First-principles data

When AuHf2 in I4/mmm is calculated with r2SCAN meta-GGA, the atomic volume is 20.2 Å³/atom. In the lab, AuHf2 (I4/mmm) shows a volume of 20.19 Å³/atom (diffraction).
When Ga6WTa in C2/m is calculated with SevenNet-l3i5 (machine-learned potential), the lowest ω_opt(Γ) (< 0 if imaginary) is 50.83 cm-1.
We ran GGA-PBEsol on LiSbS2 in C2/c and found that its crystallographic density Dx is 4.065 g/cc, its mean NN distance is 2.622 angstrom, its lattice parameter a is 7.591 angstrom, its unit-cell parameter b is 7.597 angstrom, its c-axis length is 6.648 angstrom and its β angle of the conventional unit cell is 124.7 deg. Experiment gives it a = 8.021, b = 7.924, c = 6.699 Å (293 K, powder X-ray diffraction, on the paper's own axes).
When Mo3NbTa in R3m ([1-100] axis strained by +3.6%, remaining dimensions unchanged) is calculated with GGA-PBE, the average DOS within approximately ±0.2 eV of the Fermi level is 0.547 states/eV per atom, the E_strain is 20.94 meV/atom and the uniaxial stress σ (positive in tension) is 11.20 GPa.
When PbGe2S3 in Immm is calculated with r2SCAN meta-GGA, the atomic volume is 22.1 Å³/atom.
We ran GW (G0W0@PBEsol) on indium monophosphide and found that its computed minimum direct band gap is 1.153 eV. In the lab, InP (F-43m) shows a band gap of 1.35 eV (sphalerite, at Γ).
When Al2GaYN4 in C2/m (uniaxial strain ε = -1% along [100]) is calculated with PET-MAD-S 1.6 (machine-learned potential), the E_strain is 1.281 meV/atom and the uniaxial stress σ (positive in tension) is -4.024 GPa.
We ran PET-MAD-S 1.6 (machine-learned potential) on Al2Y5N7 in R-3m and found that its C44 is 121.5 GPa, its VRH Poisson's ratio is 0.261, its longitudinal sound speed in the polycrystalline material is 7.378 km/s, its polycrystalline transverse sound velocity is 4.195 km/s and its ΘD (elastic) is 592.9 K.
When CSiO4 in P-3m1 is calculated with r2SCAN meta-GGA, the atomic volume is 13.6 Å³/atom.
When ordered W0.5Mo0.5O3 in P4mm (biaxial ε∥ = +2%, (001) plane) is calculated with GGA-PBEsol (remark: doubtful: the gap is so narrow that the bands may be crossed or inverted), the computed minimum direct band gap is 0.131 eV.
When HgZnSnS4 in I-4 (-4.5% uniaxial strain along [110]) is calculated with GGA-PBEsol, the atomic volume is 23.2 Å³/atom.
When Ti2La3N3O4 in I-4m2 (uniaxial strain ε = -1% along [001]) is calculated with GGA-PBE, the mh* (harmonic average over directions) is 0.553 m_0.
We ran GGA-PBEsol on Ni3Zn3GaSb in Amm2 and found that its atomic volume is 13.5 Å³/atom.
We ran GGA-PBE on In4ZnMgO8 in F-43m ((001) in-plane biaxial strain of -3%, no out-of-plane cell relaxation) and found that its mean NN distance is 2.045 angstrom, its shortest Mg nearest-neighbour distance is 1.993 angstrom and its maximum first-shell bond length around magnesium is 1.993 angstrom.
We ran revPBE on InScYN3 in P-3m1 (P-3m1 ordering, 33% unlike pairs) (remark: doubtful: it includes the strain energy of another functional's geometry) and found that its formation energy is -0.91 eV/atom.
We ran SevenNet-0+D3(BJ) (machine-learned potential) on BaLiCl3 in Pm-3m and found that its atomic volume is 23.0 Å³/atom.
When gallium monoarsenide is calculated with PET-OMAD-S (machine-learned potential) (remark: without LO-TO splitting), the maximum zone-center phonon frequency (no LO-TO splitting) is 255 cm-1. Experimentally, it has a highest zone-centre phonon of 267.5 cm⁻¹ (zone-centre TO phonon).
When ZnCdSi4O10 in Amm2 is calculated with MACE-MPA-0 (machine-learned potential) (remark: without LO-TO splitting), the maximum zone-center phonon frequency (no LO-TO splitting) is 910 cm-1.
When wurtzite ZnS in P63mc is calculated with r2SCAN meta-GGA, the temperature of fusion (T_fus) is 1837 K. In experiments on ZnS (wurtzite, P63mc), the melting point is 1850 °C.
We ran PBE+U on CrCu3F7 in C2/c and found that its atomic volume is 14.0 Å³/atom.
When AsSb3 in Cm (+0.5% biaxial strain in the (100) plane) is calculated with r2SCAN meta-GGA, the computed energy band gap is 0.00 eV.
We ran PET-MAD-S 1.6 (machine-learned potential) on Na6NI3 in Fm-3m and found that its atomic volume is 30.3 Å³/atom.
We ran r2SCAN+rVV10 on Pt3CoGeSi3 in Pm and found that its average DOS within approximately ±0.2 eV of the Fermi level is 0.271 states/eV per atom.
We ran GGA-PBE on Al4ZnMgO8 in F-43m (biaxial ε∥ = +1.2%, (001) plane) and found that its atomic volume is 9.8 Å³/atom.